compound, space group, case, functional, remark, electron affinity (EA) [eV], experiment
MgZn3SeTe3, Cm, "(010) surface, 4.3 Å film", HISS, -, 2.70, -
SrTe, "P6₃/mmc, hexagonal", "(112̄0) facet, 11.5 Å thick film", r2SCAN, -, 2.54, SrTe (Fm-3m): electron affinity 2.4 eV (temperature dependence of conductivity and thermionic emission)
Na₅HCl₄, "R3̄m, rhombohedral", "(112̄0) facet, 7.8 Å thick film", HSEsol, -, 1.46, -
PbBiO2Cl, Cmcm, "(110) surface, 15.3 Å film", HSE06, -, 2.68, -
Cs2KInCl6, Fm-3m, "(110) surface, 11.5 Å film", HSE06, -, 2.74, -
Ag₂SO₃, "P2₁/c, monoclinic", "(001) facet, 4.7 Å thick film", HSE12, -, 2.76, -
MgB₂C₂, "Pnnm, orthorhombic", "(001) facet, 5.5 Å thick film", mBEEF, -, 3.72, -
CdGeN₂, "I4̄2d, tetragonal", "(110) facet, 6.9 Å thick film", vdW-DF-C09, -, 4.46, -
SrHOBr, "P6₃mc, hexagonal", "(112̄0) facet, 4.1 Å thick film", HSE06, -, 1.75, -
In5NP3As, Cm, "(010) surface, 8.1 Å film", r2SCAN, -, 4.17, -
RhSrKH₆, "F4̄3m, cubic", "(110) facet, 5.4 Å thick film", mBEEF, -, 1.32, -
MoWS₄, -, "neutral molybdenum vacancy defect in a sheet, supercell size: 24 atoms", PBEsol, -, 5.55, -
CaLaCuTe3, P21/m, "(010) surface, 4.3 Å film", LDA, -, 3.70, -
Hg₂SiTe₄, "I4̄2m, tetragonal", "(101) facet, 11.1 Å thick film", r2SCAN, -, 4.00, -
Li₃ClI₂, "Imm2, orthorhombic", "(100) facet, 4.3 Å thick film", r2SCAN, -, 1.59, -
Ga₃PAs₂, "C2, monoclinic", "(100) facet, 11.8 Å thick film", HSE06, -, 3.87, -
Si, "P2₁/m, monoclinic", "(100) facet, 14.2-Å-thick slab passivated with hydrogen", WC, -, 4.14, -
GaIn₄AsSb₄, "Imm2, orthorhombic", "(010) facet, 9.0 Å thick film", BEEF-vdW, -, 4.25, -
Ge3Si2, I41/amd, "(001) surface, 20.9 Å film, hydrogen-capped", optPBE-vdW, -, 3.94, -
Ga₂SeS, "Cm, monoclinic", "2D sheet, layer count 1", r2SCAN+D4, doubtful, 3.50, -
Lu4Hf3O12, P-1, "(110) surface, 7.8 Å film", SG4, -, 2.09, -
orthorhombic EuI₂, "Pbca, orthorhombic", "(001) facet, 8.1 Å thick film", HSEsol, -, 1.76, -
PbPdF₆, "R3̄m, rhombohedral", "(112̄0) facet, 3.7 Å thick film", HSE06, -, 5.93, -
AuCaAs, "P6₃mc, hexagonal", "(112̄0) facet, 6.6 Å thick film", TM, -, 3.26, -
MgSnCoF6, P312, "(11-20) surface, 8.0 Å film", HISS, -, 2.05, -
V2AuS4, Imm2, "(110) surface, 12.3 Å film", r2SCAN+SOC, -, 4.82, -
In₂SiS₂Se, "P1̄, triclinic", "2D sheet, layer count 1", r2SCAN-L, -, 2.84, -
LiKS, "P4/nmm, tetragonal", "(100) facet, 4.3 Å thick film", PBEsol, -, 1.11, -
Pb₇S₅Se₂, "P1̄, triclinic", "(110) facet, 8.2 Å thick film", LAK, -, 3.38, -
Lu₂CAt₂, "P3̄m1, trigonal", "2D sheet, layer count 1", HSE06+D3, -, 3.96, -
Zn₄CdSe₄Te, "R3m, rhombohedral", "(112̄0) facet, 6.1 Å thick film", HISS+SOC, -, 3.40, -
LiI, Fm-3m, "(110) surface, 4.2 Å film", HSE06, -, 1.90, LiI (Fm-3m): electron affinity 1.4 eV